Computed values

r2SCAN meta-GGA predicts that tetragonal ordered Ba0.75Ca0.25S in P4/mmm, tetragonal has a volume per atom of 31 Å3/atom. r2SCAN+rVV10 predicts that Pt3Ag2Cu in P-3m1 has a volume per atom of 15 Å3/atom. DFT-LDA predicts that rhombohedral InTe in R3m, rhombohedral ((0001)-plane biaxial strain: -3%) has a volume per atom of 33 Å3/atom. Measurements on unstrained InTe (Fm-3m) find a volume of 29.22 Å³/atom (diffraction). HSE06 hybrid DFT predicts that cubic AlNi2 in Fd-3m, cubic has a volume per atom of 12 Å3/atom. HSEsol predicts that monoclinic NiZr2Ge in P21/m, monoclinic has a volume per atom of 17 Å3/atom. r2SCAN+SOC gives trigonal Ru3MoTaTi in P3m1, trigonal a volume per atom of 15 Å3/atom. r2SCAN+SOC gives MoPdGe in P-62m a volume per atom of 15 Å3/atom. r2SCAN meta-GGA gives monoclinic ZnCu2SiS3Se in Cm, monoclinic a volume per atom of 19 Å3/atom.